| Crystal | Space group | Case | Theory | Remark | Result | measured |
|---|---|---|---|---|---|---|
| Cu3Au-type VIr3 | - | (111) surface plane | r2SCAN | - | work function 5.41 eV | - |
| CaZrSe2 | P63/mmc, #194 | - | HSE06 | - | calculated least direct gap 0.98 eV | - |
| sodium yttrium oxide | C2/c, #15 | - | r2SCAN | - | formation energy -3.05 eV/atom | - |
| RaBaTe2 | R-3m, #166 | - | r2SCAN+rVV10 | - | formation energy -2.05 eV/atom | - |
| KOsO4Cl | F-43m, #216 | - | an optimally tuned hybrid with spin-orbit coupling | - | calculated band gap 4.60 eV | - |
| NaY(CN2)2 | C2/m | - | r2SCAN | - | net magnetic moment 0.00 μB/atom | - |
| HfTaO3(BO3) | P21 | - | PBE | - | net magnetic moment 0.00 μB/atom | - |
| Ba4Lu2Ti2O11 | Fmm2, #42 | - | HSE06 | - | calculated least direct gap 4.50 eV; density 6.55 g/cm³ | - |
| zirconium sesquioxide | P42/nmc, #137 | - | PBE | - | bulk modulus 229 GPa | - |
| copper(I) bromide-IV | - | - | r2SCAN+rVV10 | - | density 5.58 g/cm³; cohesive energy 3.11 eV/atom | CuBr (F-43m): cohesive energy = 2.9 eV per atom; CuBr (γ, F-43m): density = 5.26 g/cm³ (X-ray density) |
| LiMnPO4 | Cmcm | - | r2SCAN+U | - | swelling with the Li, against the emptied crystal 10.5 %; mean voltage for removing all the Li 3.59 V; mean binding energy of the Li 3.59 eV per atom; energy above rivals with all the Li removed -47 meV per atom; energy above rivals once emptied of Li -47 meV per atom | - |
| BaCoON | P31, #144 | - | r2SCAN+rVV10 | - | formation energy -1.24 eV/atom | - |
| CoRhGe2 | P21/m, #11 | - | r2SCAN | - | volume 14.2 Å³/atom | - |
| hexagonal diamond Sn | P63/mmc | - | r2SCAN | - | density 5.57 g/cm³; cohesive energy 3.24 eV/atom; states at Fermi level 0.02 per eV per atom | Sn (white tin (β, body-centred tetragonal), I41/amd): density = 7.3 g/cm³; Sn (β (body-centered tetragonal), I41/amd): cohesive energy = 3.1 eV per atom |
| TmAg3Zn2 | C2221, #20 | - | r2SCAN | 4f moments left out | net magnetic moment 0.00 μB/atom | - |
| HoTm3O6 | R3, #146 | - | PBE | 4f levels left out | calculated band gap 4.43 eV | - |
| RbTl2Al2F9 | P4bm | - | r2SCAN | - | net magnetic moment 0.00 μB/atom | - |
| ScAcS3 | Pnma | - | r2SCAN+rVV10 | - | volume 23.7 Å³/atom | - |
| double perovskite LiBa2OsO6 | - | species: H2O, start: crystal | r2SCAN | - | energy given off on taking up H2O 0.64 eV per molecule; mass that the first step takes up as H2O 0.0 % | - |
| hafnium monosilicide | Pm-3m, #221 | - | PBE | - | volume 17.8 Å³/atom | HfSi (Pnma): volume = 16.97 Å³/atom (diffraction) |
| LuFeCo | Imma | - | PBE | - | net magnetic moment 0.97 μB/atom | - |
| Tm2Sc3S5 | R-3m, #166 | - | PBE | - | shear modulus 48 GPa; Young's modulus 125 GPa | - |
| Sr2FeReO6 | Fm-3m | - | r2SCAN+U | - | formation energy -2.49 eV/atom | - |
| DyRu2B2 | Fddd, #70 | - | PBE | - | shear modulus 54 GPa; Young's modulus 147 GPa | - |